First-principles data

PBEsol+SOC run on CsNiC2N2Br [I4/mmm], neutral Ni-on-Br antisite, 28-atom cell (remark: doubtful: the moment doesn't fit the electron count, so bands are partly filled on this k-mesh) finished: total spin magnetic moment of the cell = 4.426 μ_B, largest atomic spin magnetic moment = 1.409 μ_B, max. abs. orbital moment on a single atom = 0.805 μ_B
PBEsol run on ZnIn2S4, neutral Zn vacancy defect in a sheet, supercell size: 28 atoms (remark: doubtful: the moment doesn't fit the electron count, so bands are partly filled on this k-mesh) finished: total spin magnetic moment of the cell = 1.778 μ_B, largest atomic spin magnetic moment = 0.343 μ_B
r2SCAN+rVV10 run on Ag2HgSiS2Se2 [C2], Cl replacing S, substituted fraction x = 1/8 finished: calculated max. energy gap near EF = 0.556 eV, calculated E_gap (HOMO-LUMO) = 0.000 eV
PBEsol+D3 run on InAu2Sb (11-20) [R-3m], d_slab = 8.3 Å finished: electronic density of states near the Fermi level (within about 0.2 eV) = 0.438 states/eV per atom
HSE06 run on Cd2OSe (110) [I-42d], d_slab = 5.9 Å finished: ionization potential (IP) = 6.17 eV
PBEsol run on YAlSn2 [P4/mmm], neutral Y antisite on the Sn site, 32-site supercell, all Δμ = 0 relative to the elemental phases finished: defect formation enthalpy ΔHf = -0.12 eV
vdW-DF run on Rb2NaIrBr6 (10-10) [P-3m1], d_slab = 12.7 Å finished: ionization potential (IP) = 4.69 eV
r2SCAN+D3(BJ) run on RbSiH3 (001) [P21/m], d_slab = 13.2 Å finished: calculated minimum direct band gap = 2.402 eV
r2SCAN+rVV10 run on HMnCl3 [P-1], neutral Mn vacancy defect, 30-site supercell, all Δμ = 0 relative to the elemental phases (remark: not the ground state) finished: defect formation enthalpy ΔHf = 4.13 eV
BEEF-vdW run on Pb6SeTe5 [Pmmm], neutral Pb vacancy defect (site 1 of 4), 24-site supercell, all Δμ = 0 relative to the elemental phases (remark: doubtful: it includes the strain energy of another functional's geometry) finished: defect formation enthalpy ΔHf = 2.07 eV
HSE06 run on Ag2BiInS4 [Pmn21], Hg replacing In, substituted fraction x = 1/4 (remark: doubtful: a hybrid seldom loses a moment, so this one has probably kept a false state from its start) finished: calculated max. energy gap near EF = 1.855 eV, calculated E_gap (HOMO-LUMO) = 0.000 eV, total spin magnetic moment of the cell = 0.000 μ_B, largest atomic spin magnetic moment = 0.000 μ_B
HSE06 run on Sr2Ni3 [Cmce], (110) surface, 4.5 Å film finished: E_vac − EF = 1.93 eV
WC run on MgHgBeS3 [P3m1], (11-20) surface, 7.7 Å film finished: ionization potential (IP) = 5.86 eV
OFR2 run on C11b Cr2Al [I4/mmm], Ti replacing Cr, substituted fraction x = 1/18 finished: electronic density of states near the Fermi level (within about 0.4 eV) = 0.763 states/eV per atom
optB86b-vdW run on chalcopyrite AgAlSe2 finished: heat of formation = -0.59 eV per atom
PET-OMat-S (machine-learned potential) run on NbCrN [P4/nmm], Ta substituting for Nb, 1 in 8 finished: energy of substitution = -0.29 eV
HSE06 run on CuInTe2 [I-42d], Ga substituting for In, 1 in 8 finished: energy of substitution = 0.07 eV
PBEsol run on Cr4Al [I4/m], (110) surface, 4.5 Å film (remark: doubtful) finished: E_vac − EF = 4.02 eV
r2SCAN run on Sc4S (10-11) [R-3m], d_slab = 8.8 Å (remark: doubtful: the cells may differ in a second way, such as a distortion that only some of them made, so their differences needn't come from the stated change) finished: electronic density of states near the Fermi level (within about 0.2 eV) = 1.293 states/eV per atom
GW (G₀W₀@HSE06) run on C-type Y2O3, Sn replacing Y (site 1 of 2), substituted fraction x = 1/16 finished: calculated max. energy gap near EF = 2.987 eV, calculated E_gap (HOMO-LUMO) = 1.610 eV [measured: undoped Y2O3 (cubic, Ia-3): band gap 5.6 eV]
HSE06+D3 run on Sb2SSe2 [R-3m], sheet, 2-layer stack finished: calculated electronic band gap = 0.72 eV [measured: Sb2SSe2 (alloy, Pnma): band gap 1.25 eV (nanostructure, optical absorption)]
PBEsol run on Sn2NiF6, Pt replacing Ni in a sheet, substituted fraction x = 1/4 (remark: doubtful) finished: calculated max. energy gap near EF = 1.593 eV
r2SCAN run on BaTiO3 [Pm], neutral O vacancy defect (next to 1 Ti), supercell size: 30 atoms (remark: doubtful: the cell, or its vacuum, may be too small for this result) finished: max. displacement of host atoms = 0.316 angstrom
r2SCAN0 run on tellurantimony (Sb2Te3), Co replacing Sb, substituted fraction x = 1/14 finished: calculated max. energy gap near EF = 1.353 eV, calculated E_gap (HOMO-LUMO) = 1.353 eV [measured: undoped Sb2Te3 (tetradymite, R-3m): band gap 0.3 eV (298 K)]
r2SCAN+D3(BJ) run on SnMoO4 [I41md] (remark: not the ground state) finished: electronic density of states near the Fermi level (within about 0.4 eV) = 0.158 states/eV per atom, spin polarization around the Fermi energy = 99.38 %, largest atomic spin magnetic moment = 1.317 μ_B
r2SCAN run on Ta2W3Mo2 [C2/m] finished: cell parameter a = 4.543 angstrom, unit cell dimension b = 3.188 angstrom, length of lattice vector c = 15.95 angstrom
HSE06 run on Rb4Al3In3 [Imm2] finished: density ρ = 3.581 g cm⁻³, average distance from each atom to its closest neighbor = 3.109 angstrom, cell parameter a = 6.791 angstrom, unit cell dimension b = 15.76 angstrom, length of lattice vector c = 6.650 angstrom, avg. distance from In to its 4 NNs = 2.846 angstrom
PBEsol run on Ba2MgBi2 (100) [Cmc21], d_slab = 9.9 Å finished: conduction band minimum below the vacuum level = 3.03 eV
r2SCAN run on YCuP (11-20) [P-6m2], d_slab = 7.8 Å finished: average distance from each atom to its closest neighbor = 2.461 angstrom, vertical distance between the film's topmost and bottommost nuclei = 5.952 angstrom, shortest interatomic distance = 2.235 angstrom
LDA run on V2Te [P4/nmm], I substituting for Te, 1 in 8 finished: electronic density of states near the Fermi level (within about 0.4 eV) = 0.867 states/eV per atom
r2SCAN run on Ge3Si3C4 [C2], Ga replacing Si (site 3 of 3), substituted fraction x = 1/15 finished: electronic density of states near the Fermi level (within about 0.4 eV) = 0.119 states/eV per atom
HSE06 run on WCr (001) [Imma], d_slab = 8.5 Å finished: E_vac − EF = 4.88 eV